Crystal & Space group & System & Theory & Remark & Result & lab value \\
\hline
chalcopyrite NaPN2 & - & -2.4% biaxial strain in the (001) plane & PBE & - & hole mass (harmonic mean over directions) 1.892 m_e; energy relative to the unstrained cell 8.316 meV/atom; mean in-plane stress, positive in tension -5.084 GPa & - \\
ZrSiO4 & Cmmm, No. 65 & at 3 GPa & HSE06@PBE & - & theoretical band gap 3.4 eV & ZrSiO4 (phase not stated) at ambient pressure: band gap 6.5 eV (approximate) \\
In8Se7S & P3m1, No. 156 & +0.75% shear strain between [11-20] and [0001] & PBE+D3(BJ) & - & mean distance to the nearest neighbour 2.646 Å; shortest distance from S to its first shell of neighbours 2.568 Å; longest distance from S to its first shell of neighbours 2.568 Å & - \\
wurtzite AlN & P63mc & -0.75% biaxial strain in the (0001) plane & PBE & - & static dielectric constant 9 & unstrained AlN (wurtzite, P63mc): static permittivity 8.5 (300 K) \\
Lu2YSc3O9 & P3m1, No. 156 & -1.5% biaxial strain in the (0001) plane & MS2 & doubtful: the cell isn't fully relaxed & theoretical smallest direct gap 4.269 eV & - \\
LaLuGeI2 & - & nanosheet, +1.2% biaxial strain in its plane & HSE06@PBE & - & theoretical smallest direct gap 1.053 eV & - \\
MnFe2Ni9 & P4/mmm & -0.5% biaxial strain in the (001) plane & WC & - & density of states within about 0.4 eV of the Fermi level 0.789 states/eV per atom; spin polarisation near the Fermi level -34.80 %; largest spin moment on one atom 3.271 μB & - \\
ZrO2 & P42/nmc, No. 137 & at 7.5 GPa & rigid-ion Morse (force field) & doubtful: this method may have relaxed the cell to another structure than the given one & lowest optical phonon at the zone centre (negative if imaginary) 467.4 cm⁻¹ & - \\
Mo3S5Te & - & nanosheet, +2% biaxial strain in its plane & PBEsol & doubtful & electron affinity 3.9 eV & - \\
HfZrO4 & P-4m2 & +1.5% biaxial strain in the (001) plane & PBEsol & - & lowest optical phonon at the zone centre (negative if imaginary) 53.79 cm⁻¹; mean electronic relative permittivity 5.386 & - \\
LaPbAlNbO6 & F-43m, No. 216 & -3% biaxial strain in the (001) plane & PBE & - & density of states within about 0.2 eV of the Fermi level 0.493 states/eV per atom; energy relative to the unstrained cell 20.21 meV/atom; mean in-plane stress, positive in tension -9.488 GPa & - \\
Cd2SnSiO6 & R3, No. 146 & -3.6% biaxial strain in the (10-10) plane, other dimensions held & PBEsol & - & theoretical band gap 2.0 eV & - \\
Cs2ScTlCl6 & Fm-3m, No. 225 & - & PBEsol & - & hole mass (harmonic mean over directions) 0.654 m_e & - \\
AlB4N4P & R3m, No. 160 & - & MACE-MPA-0 (machine-learned potential) & - & elastic constant C44 112.4 GPa & - \\
rutile GeO2 & P42/mnm & +1.5% biaxial strain in the (110) plane & PBE & - & volume 10 Å³ per atom & unstrained GeO2 (P42/mnm): volume 9.21 Å³/atom (diffraction) \\
La4AgAuCu2Se8 & P2, No. 3 & - & PET-OMat-S (machine-learned potential) & - & volume 25 Å³ per atom & - \\
CoNi2Cu2 & R3m, No. 160 & -1% biaxial strain in the (0001) plane & EAM (force field) & - & energy relative to the unstrained cell 2.525 meV/atom; mean in-plane stress, positive in tension -3.693 GPa & - \\
cristobalite-type BAsO4 & I-4 & +3% uniaxial strain along [110], other dimensions held & PET-OMAD-S+D3(BJ) (machine-learned potential) & without LO-TO splitting & highest zone-center phonon 919 cm⁻¹ & - \\
Pd2Co3 & R-3m & +1.6% biaxial strain in the (001) plane & revPBE & - & density of states within about 0.2 eV of the Fermi level 0.972 states/eV per atom; spin polarisation near the Fermi level -70.48 %; largest spin moment on one atom 1.998 μB & - \\
Sn2SSe3 & P-3m1, No. 164 & at 1 GPa & HSE06@PBE & - & theoretical smallest direct gap 1.596 eV & - \\
YIn2N3 & P-3m1, No. 164 & - & PBE & - & shear modulus (Hill average) 84.36 GPa; Young's modulus (Hill average) 214.4 GPa; elastic constant C11 298.4 GPa; elastic constant C12 97.05 GPa; elastic constant C13 80.43 GPa & - \\
HfVO4 & P-421m, No. 113 & +1% biaxial strain in the (001) plane & PBE & - & density of states within about 0.4 eV of the Fermi level 0.364 states/eV per atom; spin polarisation near the Fermi level 97.67 %; largest spin moment on one atom 1.015 μB & - \\
TaRe2S5Se & - & nanosheet, +2.4% uniaxial strain in its plane, at right angles to a shortest lattice vector & PBE & - & energy relative to the unstrained cell 4.856 meV/atom; uniaxial stress, positive in tension 2.118 N/m & - \\
LiRuN & P63mc, No. 186 & +2.4% biaxial strain in the (0001) plane & PBEsol & - & energy relative to the unstrained cell 19.05 meV/atom; mean in-plane stress, positive in tension 10.07 GPa & - \\